| compound | space group | system | theory | result | measured |
|---|---|---|---|---|---|
| hexagonal titanium diboride | - | external pressure of 1.5 GPa | r2SCAN | phonon-limited resistivity at 300 K 6.7 μΩ cm | TiB2 (P6/mmm) at ambient pressure: resistivity = 9 μΩ cm (298 K, probably sintered sample) |
| B2 CaTl | - | - | PBEsol | bulk modulus 38 GPa | - |
| tetragonal Ba$_{2}$ZnN$_{2}$ | No. 139 | - | PET-OMat-S (machine-learned potential) | volume 23.2 Å³ per atom | volume = 22.51 Å³/atom (diffraction) |
| A15 niobium-tin | - | - | r2SCAN | volume 18.6 Å³ per atom | volume = 18.33 Å³/atom (diffraction) |